DFT results

When trigonal Zr2SSeTe2 (P3m1) is calculated with rVV10 (remark: without LO-TO splitting), the top zone-centre optical mode is 292 cm-1. We ran HSE06 on cubic TaRhPtCu (F-43m) (remark: without LO-TO splitting) and found that its top zone-centre optical mode is 194 cm-1. When orthorhombic Li2CdGeSe2Te2 (Fmm2) is calculated with MACE-MPA-0 (machine-learned potential) (remark: without LO-TO splitting), the top zone-centre optical mode is 335 cm-1. When C15 TaCr2 (+2.25% biaxial strain parallel to (111), zero out-of-plane strain) is calculated with PBEsol (remark: without LO-TO splitting), the top zone-centre optical mode is 386 cm-1. We ran HISS on CoNiCu (I4mm) (remark: without LO-TO splitting) and found that its top zone-centre optical mode is 249 cm-1. We ran PBEsol on monoclinic Zn2CdHgS3Se (Pm) ((001)-plane biaxial strain: -1.2%) (remark: without LO-TO splitting) and found that its top zone-centre optical mode is 320 cm-1. When orthorhombic WRuCoCu (Pmmm) is calculated with PET-OMat-S (machine-learned potential) (remark: without LO-TO splitting), the top zone-centre optical mode is 254 cm-1. When tetragonal Ir2ZnAl (P4/mmm) is calculated with rev-vdW-DF2 (remark: without LO-TO splitting), the top zone-centre optical mode is 351 cm-1. When CuAu-ordered CuInSe2 is calculated with PBEsol (remark: without LO-TO splitting), the top zone-centre optical mode is 207 cm-1. In experiments on CuInSe2 (I-42d), the highest zone-centre phonon is 212 cm⁻¹ (unpolarised far-infrared reflectivity). When monoclinic La4N2Te3 (C2/c) (lattice parameters set to La4N2Se3 values) is calculated with r²SCAN (remark: without LO-TO splitting), the top zone-centre optical mode is 533 cm-1. We ran PBEsol on orthorhombic SnZn3SSe3 (Pmm2) (remark: without LO-TO splitting) and found that its top zone-centre optical mode is 289 cm-1. When Ta2MoN3 (R32) (-1% uniaxial strain along [0001]) is calculated with PBEsol (remark: without LO-TO splitting), the top zone-centre optical mode is 581 cm-1. When Ga3AlPAs3 (Amm2) (+0.75% biaxial strain in the (001) plane) is calculated with r²SCAN (remark: without LO-TO splitting), the top zone-centre optical mode is 376 cm-1. When tetragonal Sr2GaO4 (I4/mmm) (lattice parameters set to Sr2AlO4 values) is calculated with r²SCAN (remark: without LO-TO splitting), the top zone-centre optical mode is 716 cm-1. When chalcopyrite AgGaSe2 (I-42d) is calculated with LDA (remark: without LO-TO splitting), the top zone-centre optical mode is 246 cm-1. In the lab, it shows a highest zone-centre phonon of 254.8 cm⁻¹ (Raman scattering). We ran PBEsol on tetragonal V2MoPd (P4/mmm) (remark: without LO-TO splitting) and found that its top zone-centre optical mode is 287 cm-1. When orthorhombic Ni2Al (Cmc2_1) is calculated with PBEsol (remark: without LO-TO splitting), the top zone-centre optical mode is 371 cm-1. When tetragonal CaIr2SiPb (I4mm) (lattice parameters set to CaIr2SiGe values) is calculated with PBEsol (remark: without LO-TO splitting), the top zone-centre optical mode is 484 cm-1. When tetragonal CdHg3Te4 (I-42m) (at 1 GPa) is calculated with Stillinger-Weber (force field) (remark: without LO-TO splitting), the top zone-centre optical mode is 191 cm-1. We ran rVV10 on rhombohedral AlSiSe (R-3m) (remark: without LO-TO splitting) and found that its top zone-centre optical mode is 481 cm-1. When TaNbPt4Al6 (I4/mmm) is calculated with r²SCAN (remark: without LO-TO splitting), the top zone-centre optical mode is 345 cm-1. When hexagonal Ta3GaC2 (P6_3/mmc) is calculated with PBEsol (remark: without LO-TO splitting), the top zone-centre optical mode is 705 cm-1. We ran PBEsol on gamma′-Ni3Al (+3.6% biaxial strain parallel to (110), zero out-of-plane strain) (remark: without LO-TO splitting) and found that its top zone-centre optical mode is 315 cm-1. We ran HSE06 on cubic HfPtNiZn (F-43m) ((111)-plane biaxial strain: -1%) (remark: without LO-TO splitting) and found that its top zone-centre optical mode is 174 cm-1. When ZrVBi (I4/mmm) is calculated with PBEsol (remark: without LO-TO splitting), the top zone-centre optical mode is 280 cm-1. We ran r²SCAN on rhombohedral YOH (R-3m) (remark: without LO-TO splitting) and found that its top zone-centre optical mode is 1122 cm-1. We ran PET-MAD-S 1.6 (machine-learned potential) on orthorhombic In3Ga2P5 (Imm2) (remark: without LO-TO splitting) and found that its top zone-centre optical mode is 363 cm-1. When trigonal ZrMoNbN3 (P3m1) is calculated with HSE06 (remark: without LO-TO splitting), the top zone-centre optical mode is 587 cm-1. When triclinic Ba2CaB2Te2Se4 (P-1) is calculated with r²SCAN (remark: without LO-TO splitting), the top zone-centre optical mode is 734 cm-1. We ran B3LYP on hexagonal CsKPdGe2 (P-6m2) ((10-10)-plane biaxial strain: +1%) (remark: without LO-TO splitting) and found that its top zone-centre optical mode is 369 cm-1. When cubic MgTiF6 (Fm-3m) is calculated with PET-MAD-S 1.6 (machine-learned potential) (remark: without LO-TO splitting), the top zone-centre optical mode is 656 cm-1. We ran HSE03 on hexagonal AuSn (P6/mmm) (remark: doubtful: it relaxed to a cell whose proportions differ from the given one's by over 8%; without LO-TO splitting) and found that its top zone-centre optical mode is 125 cm-1.